formula	space group	theory	enthalpy of formation [eV per atom]	lab value
ErLiS2	#166	r2SCAN+rVV10	-2.15	-
inverse trirutile Cr2WO6	P42/mnm	r2SCAN meta-GGA	-2.40	-
Ca2FeN2	C2/m	r2SCAN meta-GGA	-0.90	-
Sn2Li6O7	#2	r2SCAN meta-GGA	-2.04	-
Ba2Se3	C2/m	r2SCAN+rVV10	-1.87	-
BaRuB	P4/nmm	vdW-DF3-opt2	-0.21	-
TaLi5O5	#12	r2SCAN meta-GGA	-2.53	-
Pt2YB	#180	r2SCAN meta-GGA	-1.10	-
B2 RuSc	-	revTPSS	-0.48	formation enthalpy = -89 kJ/mol, or -0.461 eV per atom (give or take 0.023, by direct synthesis calorimetry)
ZnSe	Fm-3m	r2SCAN meta-GGA	-0.53	ZnSe (F-43m): formation enthalpy = -0.8447 eV/atom (298 K)
cubic perovskite rubidium calcium fluoride	-	r2SCAN meta-GGA	-3.72	-
sodium metaphosphate (NaPO3)	#2	r2SCAN meta-GGA	-2.41	NaPO3 (phase not stated): formation enthalpy = -288.6 kcal/mol (298 K)
Na4WO5	P-1	r2SCAN meta-GGA	-2.18	-
Sn2Ir2Sc	#59	r2SCAN meta-GGA	-0.65	-
brownmillerite tetracalcium aluminoferrite	-	r2SCAN meta-GGA	-2.86	formation enthalpy = -5070 kJ/mol for Ca4Al2Fe2O10 (298 K)
MoW3Ta6	#11	r2SCAN meta-GGA	-0.09	-
NiCo5	#189	r2SCAN meta-GGA	0.01	-
Pd3Cs2	#12	r2SCAN meta-GGA	-0.06	-
Heusler InTiNi2	-	revTPSS	-0.38	formation enthalpy = -114 kJ/mol, or -0.2954 eV/atom (298 K, direct reaction calorimetry)
VRb2O3	#63	HSE06 hybrid DFT	-2.20	-
CaBa2B6O12	#148	r2SCAN meta-GGA	-2.92	-
Sn2Fe2Sr2N	#12	r2SCAN meta-GGA	-0.47	-
Sc4Ba3O9	#166	r2SCAN+rVV10	-3.59	-
α-manganese orthogermanate	-	r2SCAN+U	-2.01	-
InLi4F7	#2	r2SCAN meta-GGA	-2.96	-
In2Ni2Th	#11	r2SCAN meta-GGA	-0.39	-
MgZn7Se8	F-43m	HSE06 hybrid DFT	-0.94	-
Th4Ge3N2	#12	r2SCAN meta-GGA	-1.24	-
lutetium nickelate (LuNiO3)	#14	HSE06 hybrid DFT	-2.37	-
TiHf3N4	#221	r2SCAN meta-GGA	-1.88	-
ZrYN2	#166	r2SCAN meta-GGA	-1.97	-
Y6MgSi2S14	P3	r2SCAN meta-GGA	-1.93	-